DFT results

r²SCAN run on Co2Al3 in No. 164, +2% biaxial strain parallel to (11-20), zero out-of-plane strain finished: avg. NN distance rNN = 2.428 Å, shortest Co–neighbor distance in the first coordination shell = 2.419 Å, maximum distance from Co to its first-shell neighbors = 2.739 Å
r²SCAN run on TaRu2Al6 in No. 69 finished: DOS near EF (about ±0.2 eV) = 0.744 states/eV per atom
SevenNet-l3i5 (machine-learned potential) run on Cr2B3 in No. 63, ε_[010] = -0.5%, uniaxial finished: volume per atom = 8 Å³ per atom [experiment: unstrained Cr2B3 (Cmcm): volume = 8.10 Å³/atom (diffraction)]
r²SCAN+D3(BJ) run on As2SeS2O2 in No. 15 finished: theoretical density = 4.017 g cm⁻³, avg. NN distance rNN = 1.885 Å, unit-cell parameter a = 18.89 Å, unit cell dimension b = 4.533 Å, cell parameter along the c axis = 6.351 Å, β (conventional cell) = 98.96 °
SG4 run on Ga5N3As2 in No. 160 (remark: doubtful: it includes the strain energy of another functional's geometry) finished: E_f = -0.1 eV atom⁻¹
HSE run on Sc4Ga2O in No. 139 finished: theoretical E_gap = 0.0 eV
rev-vdW-DF2 run on C3ClN in No. 11 finished: E_f = 0.6 eV atom⁻¹
evGW0@PBEsol run on InAlAs2 in No. 156, same cell size and shape as GaAlAs2 finished: theoretical E_gap = 1.3 eV
rev-vdW-DF2 run on aluminum trichloride in No. 148, same cell size and shape as CoCl3 finished: G_VRH = 21.31 GPa, E_Hill = 54.76 GPa, elastic tensor component C11 = 106.9 GPa, elastic tensor component C12 = 37.15 GPa, elastic tensor component C13 = 14.18 GPa
MACE-MPA-0 (machine-learned potential) run on Ag4Hg2Si2SeSTe6 in P1 finished: E_f = -0.2 eV atom⁻¹
r²SCAN run on LiTaO3 in Cmmm finished: harmonic mean of the directional hole effective masses = 2.026 m_e
GGA-PBEsol run on ScNbBi in No. 139, same cell size and shape as ScZrBi finished: DOS near EF (about ±0.2 eV) = 0.783 states/eV per atom
BEEF-vdW run on AlB4Sb5 in No. 44 (remark: doubtful: the gap is so narrow that the bands may be inverted) finished: harmonic mean of the directional hole effective masses = 0.217 m_e
PBEsol+D3(BJ) run on BTe3O3F15 in P63/m, -1.5% biaxial strain in the (0001) plane finished: theoretical minimum direct energy gap = 4.363 eV
HSE run on LaPd2Ga in No. 194 finished: DOS near EF (about ±0.2 eV) = 0.375 states/eV per atom
r²SCAN run on Sb3Al5PAs7 in No. 6 finished: E_f = -0.2 eV atom⁻¹
r²SCAN run on Cd2Mg4S3Se3 in No. 156 finished: conduction-band effective mass = 0.21 m_e
HSE06+D3 run on C8H18As2O4 in No. 12, under 1 GPa finished: theoretical minimum direct energy gap = 5.569 eV, harmonic mean of the directional hole effective masses = 4.415 m_e
PET-OMAD-S+D3(BJ) (machine-learned potential) run on Sc2Bi2Sb2Se9 in No. 8 finished: E_f = -0.8 eV atom⁻¹
GGA-PBEsol run on Sr2CaHf3O9 in No. 6 finished: volume per atom = 13 Å³ per atom
GGA-PBEsol run on MnCoB2 in Pmc21, at 6 GPa finished: DOS near EF (about ±0.2 eV) = 0.661 states/eV per atom, spin polarization around the Fermi energy = -33.49 %, maximum local spin moment = 1.568 μ_B, MAE per atom (> 0 for easy axis) = 0.001 meV per atom, E_MCA/V (easy axis positive) = 0.017 MJ/m³, orbital moment m_orb of the most strongly magnetic element = 0.009 μ_B
BLYP run on dimagnesium titanate in No. 164, same cell size and shape as Mg2SiO4 finished: harmonic mean of the directional hole effective masses = 2.224 m_e
SevenNet-0 (machine-learned potential) run on Mg2Hg3Zn2Se7 in R3m finished: G_VRH = 13.59 GPa, E_Hill = 37.06 GPa, elastic tensor component C11 = 66.92 GPa, elastic tensor component C12 = 33.63 GPa, elastic tensor component C13 = 31.73 GPa, elastic tensor component C33 = 79.91 GPa
SOGGA11 run on TcPdO4 in No. 14, same cell size and shape as MnPdO4 (remark: doubtful: a missing or small moment may come from starting with too little spin, or none) finished: theoretical E_gap = 0.0 eV
r²SCAN run on Rb3NbCO8 in No. 8 finished: volume per atom = 17 Å³ per atom
r²SCAN run on AgNi3Cu3Al in No. 160 finished: E_f = 0.0 eV atom⁻¹
GGA-PBEsol run on CsErCdTe3 in No. 63, ε_[001] = -0.75%, uniaxial finished: magnetic moment = 0.5 μ_B/atom
HSE run on Bi2O2ClBr, free-standing 2D crystal (remark: doubtful) finished: VBM depth below vacuum = 8.1 eV
GGA-PBEsol run on Co in P4132, -1.5% biaxial strain in the (110) plane finished: magnetic moment = 1.6 μ_B/atom [experiment: unstrained Co (P63/mmc): saturation moment per atom = 1.72 μB (bulk)]
PET-OMat-S (machine-learned potential) run on MgCd6Se5Te2 in No. 160 finished: G_VRH = 14.77 GPa, E_Hill = 39.54 GPa, elastic tensor component C11 = 63.95 GPa, elastic tensor component C12 = 30.65 GPa, elastic tensor component C13 = 27.03 GPa, elastic tensor component C33 = 69.31 GPa
PET-MAD-S 1.6 (machine-learned potential) run on AuTlI4 in No. 12, under 2 GPa finished: volume per atom = 36 Å³ per atom
r²SCAN run on NiAu5 in No. 10 (remark: doubtful: it includes the strain energy of another functional's geometry) finished: E_f = 0.1 eV atom⁻¹